Simulation summary

Formula, Symmetry, System, Method, Result, lab value
InS, Pnnm, +1.5% shear strain between [010] and [001], DD-r²SCANH, calculated lowest direct bandgap 2.717 eV, "unstrained InS (orthorhombic, Pnnm): smallest direct gap 2.58 eV (single crystal, 10 K, optical absorption)"
Ru5Ir, Amm2, -, PET-OMat-S (machine-learned potential), bulk modulus B_0 308 GPa, -
C3H9IPb, "P2_1/m, #11", -, PET-OMAD-S+D3(BJ) (machine-learned potential), V/N 12.0 A^3/atom, -
ordered MgS0.25Te0.75, "R3m, #160", -, DFT-LDA, m_e* 0.22 m0, -